Computed values

NbTaC₂ [R3̄m, No. 166], (112̄0) face, 7.9 Å thin film by PBEsol -> workfunction 4.2 eV
VO₂, (100)-oriented film, thickness: approx. 11 Å by vdW-DF-C09 -> workfunction 5.6 eV
Au, (111)-oriented film, thickness: approx. 7 Å by RPBE -> workfunction 5.2 eV
MoNbS₄ [C2/m, No. 12], free-standing 2D crystal, 2-layer stack by PBE+D3(BJ) -> workfunction 6.0 eV
MoPBr [P6₃mc, No. 186], free-standing 2D crystal, 3-layer stack by r2SCAN+D3(BJ)-ATM (remark: doubtful) -> workfunction 5.9 eV
ThCr2Si2-type Fe₂BaAs₂, (101) face, 3.7 Å thin film by PBEsol (remark: doubtful) -> workfunction 4.3 eV; vs observed: Fe2BaAs2 (122-type iron arsenide, I4/mmm): work function = 1.8 eV ((001) face, photoemission spectroscopy)
ZnNi, (110)-oriented film, around 8 angstroms thick, outermost zinc swapped out for mercury by PBEsol -> workfunction 4.7 eV
Fe3PtPd2 [P4/mmm], (110) surface, 7.7 Å film by PBE -> workfunction 4.7 eV
InScN₂ [P4/mmm, No. 123], (110) face, 6.9 Å thin film by PBE -> workfunction 3.9 eV
Al₄Ni₃ [C2/m, No. 12], (001) face, 13.6 Å thin film by PBE -> workfunction 4.4 eV
Mo₂WNb₂ [C2/m, No. 12], (110) face, 12.7 Å thin film by PBE -> workfunction 4.2 eV
PtSeTe [P3m1], (11-20) surface, 9.8 Å film by PBE -> workfunction 4.7 eV